| formula | space group | method | remark | volume per atom [Å³/atom] | measured |
|---|---|---|---|---|---|
| Mo3Se2S4 | P1 | PBE+D3(BJ) | - | 18.1 | - |
| monoclinic HfPtS₂Se₂ | Pm | r2SCAN+D3(BJ) | - | 21.8 | - |
| tetragonal Hf₂TiZrO₈ | P-42m | PBEsol+U | - | 10.6 | - |
| tetragonal SnSiC₂ | P-4m2 | PBEsol+D3(BJ) | - | 12.9 | - |
| Al5AsSb4 | R3m | PET-OMat-S (machine-learned potential) | - | 28.9 | - |
| VOBr | Pmmn | PBE+D3(BJ) | - | 17.7 | volume = 17.92 Å³/atom (diffraction) |
| rhombohedral ScLaBiFeO₆ | R3 | r2SCAN+rVV10 | not the ground state | 12.8 | - |
| Janus SnSSe | - | DFT (LDA) | - | 23.0 | - |
| cubic Na₃LiF₄ | Pm-3m | SevenNet-0+D3(BJ) (machine-learned potential) | - | 11.5 | - |
| 3R-WS₂ | R3m | PBE+D3(BJ) | - | 17.4 | volume = 17.74 Å³/atom (diffraction) |
| monoclinic GaB₅As₆ | Cm | MACE-MPA-0 (machine-learned potential) | - | 15.2 | - |
| orthorhombic KYCdAs₂ | Cmc2₁ | PET-MAD-S 1.6 (machine-learned potential) | - | 26.9 | - |
| Te3Se | Im-3m | PBE+D3 | - | 29.9 | - |
| monoclinic In₂Ga₂P₃As | Cm | MACE-MPA-0+D3(BJ) (machine-learned potential) | - | 23.7 | - |
| Cd2STe | P3m1 | PET-OMAD-S (machine-learned potential) | - | 29.3 | - |
| ScAlN2 | P4/mmm | PET-OMat-S (machine-learned potential) | - | 10.2 | - |